Computed values

compound & space group & case & method & remark & result & measured \\
\hline
Li4HfTe4 & I-42m & - & HSE & - & theoretical band gap 2.87 eV & - \\
monoclinic Pt3Si & - & (20-1) face & r²SCAN & - & work function 5.46 eV & - \\
Zr8C3N2 & C2/m & interstitial Ga & r²SCAN & - & single-atom gallium binding energy in the host -1.34 eV; effective volume of one added gallium atom 17.6 Å3; net cell magnetic moment change ΔM for one added Ga atom 0.00 Bohr magnetons & - \\
NiHfGe & Pnma, #62 & - & RPBE & −1.51 eV on another face & CO adsorption energy using the revised PBE functional of Hammer, Hansen and Nørskov -1.774 eV & - \\
fergusonite lanthanum niobate & C2/c, #15 & - & r²SCAN & without LO-TO splitting & ω_max(Γ) 801 cm-1 & highest zone-centre phonon = 803.4 cm⁻¹ (monoclinic fergusonite, powder, 300 K, Raman spectroscopy) \\
RuBaO4 & P21/c, #14 & - & r²SCAN & - & site magnetic moment (max.) 0.79 Bohr magnetons; saturation magnetisation μ_0M_s 0.00 T; energy gain of the FM state over the most stable alternative spin configuration -5 meV per magnetic atom & - \\
InMg2AgSe4 & Cm, #8 & point defect Li_i & the study of a defect (r²SCAN+rVV10, against HSE06's band edges) & - & defect formation energy at mid-gap under the most favorable growth conditions 0.63 eV; interstitial formation energy at mid-gap (elemental reference) -1.48 eV & - \\
vanadium & Im-3m, #229 & ISPIN = 1 & r²SCAN & - & formation energy from the elements 0.00 eV per atom & - \\
Ni5Co5Fe2 & C2/m, #12 & - & r²SCAN & - & density ρ 8.92 g/cc; decomposition energy ΔE_d (compound minus competing phases) 55 meV atom⁻¹; cohesive energy 4.72 eV per atom; density of states at the Fermi energy 0.65 per eV per atom & - \\
Zn3MgO4 & Cm, #8 & point defect Va_O^{×}, O-rich chemical potentials & HSE & - & defect formation enthalpy ΔH_f 4.08 eV & - \\
ZnMg2S3 & Cc, #9 & - & HSEsol & - & formation energy from the elements -1.36 eV per atom & - \\
Co2Ho3Ge4 & C2/m, #12 & - & r²SCAN & 4f moments left out & total magnetic moment per atom 0.00 Bohr magnetons per atom & - \\
Ti3La4O12 & R-3, #148 & point defect Va_O^{×} & r²SCAN & - & change in net magnetic moment per vacancy 0.00 Bohr magnetons & - \\
ferrocolumbite (iron(II) niobate) & - & - & HSE & - & theoretical band gap 2.39 eV & band gap = 2.08 eV (columbite, Fe2+ to Nb5+ charge transfer) \\
AgLiSiF6 & P-31c, #163 & - & r²SCAN+rVV10 & - & vertical energy gap from the conduction band edge to the next band up 1.28 eV; smallest energy separation to the next band among states near the valence band maximum 0.00 eV; smallest principal effective mass of holes 3.61 m₀; highest hole effective mass in any crystal direction 7.28 m₀; magnitude of the exchange splitting of the valence band edge 0.00 eV; vertical energy spacing from the valence band edge to the next band below 0.00 eV & - \\
Mo3Y2Si4 & Pnma, #62 & - & r²SCAN & - & V/N 16.8 Å^3/atom & - \\
AlBiTeO6 & P312, #149 & - & r²SCAN & - & total magnetic moment per atom 0.00 Bohr magnetons per atom & - \\
TaRhSn & F-43m & - & r²SCAN & - & modulus of rigidity (G) 76 GPa; E-modulus 201 GPa & - \\
In7NiSi4F24 & P-42m, #111 & - & PBE0 & - & theoretical band gap 2.64 eV & - \\
AlInSb2 & I-42d, #122 & - & r²SCAN+rVV10 & - & density ρ 5.05 g/cc; decomposition energy ΔE_d (compound minus competing phases) -2 meV atom⁻¹; cohesive energy 3.22 eV per atom & - \\
Al3Ga28BiO48 & P1, #1 & - & r²SCANh & - & density ρ 5.95 g/cc; decomposition energy ΔE_d (compound minus competing phases) 29 meV atom⁻¹ & - \\
RbC4O3N2H4Br & P21/c, #14 & - & r²SCAN & - & total magnetic moment per atom 0.00 Bohr magnetons per atom & - \\
Cs2Al2O5 & Cm, #8 & - & r²SCAN+rVV10 & - & V/N 16.9 Å^3/atom & - \\
Fe4Y3GdO12 & Pm, #6 & ion: H, by: interstitial, directions: 3 & a learned potential (on structures that it relaxed and DFT didn't) & - & energy barrier for interstitial hydrogen migration in three dimensions from a machine-learned interatomic potential 0.611 eV & - \\
Nb2NiSi2 & C2/m & - & r²SCAN & - & modulus of rigidity (G) 115 GPa; E-modulus 292 GPa & - \\
Rh3Ni & I4/mmm, #139 & - & GGA-PBEsol & the magnetic order is undecided & site magnetic moment (max.) 0.41 Bohr magnetons; saturation magnetisation μ_0M_s 0.17 T; modulus of the electron spin polarization P(E_F) 3 %; energy gain of the FM state over the most stable alternative spin configuration 3 meV per magnetic atom & - \\
In2MgCu2S5 & C222, #21 & (101) face & r²SCAN & - & E_vac − E_VBM 5.25 eV & - \\
Cs8Sm7GaGe8Se32 & P1 & - & HSEsol & 4f moments left out & total magnetic moment per atom 0.00 Bohr magnetons per atom & - \\
Ce2PI2 & P-3m1 & - & r²SCAN+D4 & the magnetic order is undecided & total magnetic moment per atom 0.45 Bohr magnetons per atom & - \\
Ni16Mn6As7 & Fm-3m, #225 & (100) face & r²SCAN & - & surface formation energy 1.56 J/m2 & - \\
Sc18BiY8N27 & P-3m1, #164 & (11-21) face & r²SCAN & - & surface formation energy 2.09 J/m2 & - \\
HfRbF5 & Cmce, #64 & - & HSE & - & theoretical band gap 9.11 eV & - \\